rock-salt cesium chloride [#225] by GGA-PBEsol (remark: without LO-TO splitting) => highest zone-center phonon frequency 98 cm-1; vs experimental value: CsCl (Pm-3m): highest zone-centre phonon 101 cm⁻¹ (film, far-infrared transmission)
NaSn2As2 [R-3m] by GGA-PBEsol => density of states within about 0.2 eV of the Fermi level 0.324 states/eV per atom
InAl5As6 [#156], +2.4% shear strain between [1-100] and [11-20] by MS2 => mean electron effective mass 0.34 m_e
ThZn2 [#191], on the lattice of ThNi2 by r²SCAN (remark: doubtful) => mean Fermi velocity 3.636 10⁵ m/s
MgSn2SSe2 [#164] by GGA-PBE => formation energy -0.66 eV/atom
SnZrS2 [#166] by GGA-PBEsol => density of states within about 0.2 eV of the Fermi level 0.562 states/eV per atom, mean Fermi velocity 5.487 10⁵ m/s
ordered PbSi0.5Ge1.5 [#8] by PET-OMat-S (machine-learned potential) => bulk modulus 46 GPa
VW3S2Se6 [#6] by r²SCAN+rVV10 (remark: doubtful) => density of states within about 0.4 eV of the Fermi level 0.255 states/eV per atom